DFT (r2SCAN) gives Ni2YAs2 in P4/nmm, #129 a V/N of 16 Å^3/atom.
DFT (r2SCAN) predicts that NaGeN in P6_3mc, #186 has a V/N of 14 Å^3/atom.
r2SCAN+rVV10 gives Ga4HgSb4Te in Imm2, #44 a V/N of 30 Å^3/atom.
r2SCANh gives Ga7InAg8Se8S8 in P1, #1 a V/N of 23 Å^3/atom.
DFT (r2SCAN) gives ZnO a V/N of 12 Å^3/atom. Measurements on it find a volume of 11.80 Å³/atom (diffraction).
DFT (r2SCAN) gives HfP2 in Pnma, #62 a V/N of 16 Å^3/atom.
rev-vdW-DF2 gives Ta3SI3Br4 in P3m1, #156 a V/N of 28 Å^3/atom.
r2SCAN+rVV10 predicts that BaHCl3 in P2_1/m, #11 has a V/N of 27 Å^3/atom.